DFT-PBEsol predicts that CdMnTe2 (Pmn21) (remark: not the ground state) has a largest local spin magnetic moment μ_spin of 4.255 μ_B.
DFT-PBE predicts that Co₄V₂NbB₇ (#63) has an E_form of -0.5 eV/atom.
DFT-PBE predicts that YScN₂ (#123) has an E_form of -1.7 eV/atom.
DFT-PBEsol predicts that gamma-CuI (F-43m) has a VRH Poisson's ratio of 0.343, a polycrystalline longitudinal elastic wave velocity v_l of 3.435 km s⁻¹, a transverse elastic wave velocity in the polycrystal of 1.679 km s⁻¹ and a Debye temperature from elastic wave velocities of 188.9 K. In experiments on CuI (F-43m), the longitudinal speed of sound is 2.797 km/s (zincblende, single crystal, 300 K, Hill average of single-crystal constants, ultrasonic pulse) and the Debye temperature is 165 K (from elastic constants, from the elastic constants measured by Hanson et al.).
PBE+U gives Ir₂Ni₂Mn₂O₉ (#165) a largest local spin magnetic moment μ_spin of 4.260 μ_B.
PBE+D3(BJ) predicts that orthorhombic SiP₂ (#55) has a conduction-band effective mass of 0.31 m₀.
rSCAN gives Pb2SnS4 (Ama2) (remark: doubtful: it includes the strain energy of another functional's geometry) an E_form of -0.6 eV/atom.
PET-OMat-S (machine-learned potential) predicts that L12 Ni₃Mn (#221) has a bulk modulus B of 178 GPa.
rev-vdW-DF2 gives Zr₂SeTe₃ (#156) (in the Mo₂SeTe₃ lattice) a calculated VBM–CBM gap of 0.0 eV.
DFT-PBEsol predicts that Cr3ReSi4 (R3) (remark: doubtful) has a net magnetic moment μ of 0.1 μB/atom.
DFT-PBEsol predicts that Ga₄InP₂Sb₃ (#160) has a V/N of 26 A^3/atom.
DFT (LDA) predicts that GaSc₂YN₄ (#139) has an elastic stiffness constant C33 of 403.7 GPa, an elastic stiffness constant C44 of 131.6 GPa, a VRH Poisson's ratio of 0.244, a polycrystalline longitudinal elastic wave velocity v_l of 8.248 km s⁻¹, a transverse elastic wave velocity in the polycrystal of 4.800 km s⁻¹ and a Debye temperature from elastic wave velocities of 704.1 K.